Simulation summary

Measurements on C2H8N4O3 (P21/c) at ambient pressure find a volume of 8.65 Å³/atom (293 K, diffraction).
Task: estimate the PET-OMat-S+D3(BJ) (machine-learned potential) result for C2H8N4O3 in P2_1/c (pressurized to 0.5 GPa).
Answer: average volume per atom 8.2 Å^3/atom

Task: estimate the DFT-r2SCAN result for Zr2NbSi2 in P4/mbm (-3.6% uniaxial strain along [110]).
Answer: density of states N(E) averaged over approximately EF ± 0.2 eV 0.389 states/eV per atom, E_strained − E_unstrained 20.41 meV atom⁻¹ and uniaxial stress σ (positive in tension) -10.13 GPa

Task: estimate the TASK result for Hf2SnS3Se3 in P3m1.
Answer: directional harmonic mean hole mass ⟨1/mh*⟩⁻¹ 0.328 m_e

Task: estimate the DFT-r2SCAN result for SbAlO3 in R3m.
Answer: bulk elastic modulus 118 GPa

Q: What does SevenNet-0 (machine-learned potential) give for CoPd2 in Immm ((001) in-plane biaxial strain of +2.25%, no out-of-plane cell relaxation)?
A: The E_strained − E_unstrained is 17.39 meV atom⁻¹ and the average in-plane normal stress (+ tensile, − compressive) is 8.305 GPa.

Q: What does MACE-MPA-0 (machine-learned potential) give for Pt12Ag3Sn in P4/mmm?
A: The C44 is 73.20 GPa, the Poisson's ratio from the Hill-averaged bulk and shear moduli is 0.369, the polycrystalline longitudinal sound velocity is 3.768 km s⁻¹, the polycrystalline shear wave velocity is 1.715 km s⁻¹ and the Debye temperature derived from elastic moduli is 228.0 K.

Q: What does PET-OMAD-S (machine-learned potential) give for Ta3Mo5 in P4/mmm?
A: The bulk elastic modulus is 230 GPa.

Q: What does DFT-HSE06 give for SrAgAs in I41md?
A: The bulk elastic modulus is 53 GPa.

Task: estimate the DFT-PBEsol result for TaCoNiGa in P-42m.
Answer: average volume per atom 12.8 Å^3/atom

Task: estimate the DFT-HSE06 result for Mg2CuGaSe4 in I-4.
Answer: calculated band-gap energy 2.24 eV

Q: What does DFT-r2SCAN give for InGa6P4Sb3 in Cm (under uniaxial strain of +1% in the [010] direction)?
A: The longest center-to-vertex distance in the P coordination polyhedron is 2.566 angstrom and the average strain perpendicular to the loading direction is -0.212 %.

Task: estimate the HSE06+D3(BJ) result for ZrNb2WSe8 in Pmm2 (remark: doubtful: the cells may be in different spin or electronic states, so their differences needn't come from the stated change).
Answer: density of states N(E) averaged over approximately EF ± 0.4 eV 0.410 states/eV per atom

Q: What does r²SCAN+rVV10 give for Mg2Ge2Se3Te3 in Cm?
A: The average volume per atom is 26.8 Å^3/atom.

Q: What does PBEsol+DMFT give for Y2Mn3FeSi4 in P-4m2 (+4.5% [001]/[110] shear strain)?
A: The largest long-lived d-shell local moment in the paramagnetic state is 1.971 μ_B and the largest instantaneous d-shell magnetic moment is 2.575 μ_B.

Task: estimate the vdW-DF-cx result for Co2Ag3Al3 in P4/mmm (pressurized to 10 GPa).
Answer: density of states N(E) averaged over approximately EF ± 0.2 eV 0.504 states/eV per atom, spin polarization P close to the Fermi level 6.59 % and highest spin moment of any atom 0.251 μ_B

Q: What does r²SCAN+SOC give for ZrIr7 in Fm-3m?
A: The density of states N(E) averaged over approximately EF ± 0.2 eV is 0.724 states/eV per atom.